2H-WSSe, applied [0001]–[11-20] shear of +3.6% by HSE06 -> calculated lowest direct band-gap energy E_dir 2.230 eV [experimental value: WSSe (alloy, P63/mmc): optical gap = 1.77 eV (1 layer, micro-photoluminescence peak)]
MgZn5O6 (P-4m2), +1.5% uniaxial strain along [100], other dimensions held by PBE0@PBE -> calculated lowest direct band-gap energy E_dir 3.327 eV
CaCH2O3Cl (C2/m), -0.5% biaxial strain in the (001) plane by PBE+D3(BJ) -> calculated lowest direct band-gap energy E_dir 3.701 eV
cubic Ag2O by B3LYP -> calculated lowest direct band-gap energy E_dir 1.579 eV [experimental value: band gap = 1.46 eV]
LaSiGeTaO8 (I-4m2), +1.5% (100) biaxial strain by AM05 -> calculated lowest direct band-gap energy E_dir 3.008 eV
RbAlSiO4 (P63), -1.5% uniaxial deformation along [11-20] by PBE -> calculated lowest direct band-gap energy E_dir 4.643 eV
moschelite (HgI) (I4/mmm) by LDA (VWN) -> calculated lowest direct band-gap energy E_dir 1.789 eV
Na2Si2Se5 (Cmcm) by LDA -> calculated lowest direct band-gap energy E_dir 2.345 eV
hexagonal La2O3 (P-3m1) by GW (G₀W₀@PBE) -> calculated lowest direct band-gap energy E_dir 5.798 eV [experimental value: La2O3 (C-form, Ia-3): optical gap = 5.6 eV (film, onset of strong absorption, UV absorption edge)]
zircon-type HfSiO4, applied [110]–[001] shear of +4.5% by HSE06@PBE -> calculated lowest direct band-gap energy E_dir 7.843 eV
Ga5P4As (R3m), +1.6% uniaxial strain along [1-100], other dimensions held by revPBE+D3(BJ) -> calculated lowest direct band-gap energy E_dir 1.239 eV [experimental value: GaP0.8As0.2 (alloy, F-43m): smallest direct gap = 2.44 eV (polycrystal, 1e+17 carriers per cm³, 300 K, electroreflectance)]
Li2TaOF5 (P31) by HSE06@PBE -> calculated lowest direct band-gap energy E_dir 6.915 eV